{"compound": "β-tin-type InSb", "space_group": "I-4m2", "system": "+1.6% biaxial strain in the (001) plane, other dimensions held", "method": "DFT-PBE", "calculated electronic band gap [eV]": 0.00, "experiment": "unstrained InSb (F-43m): band gap 0.16 eV"}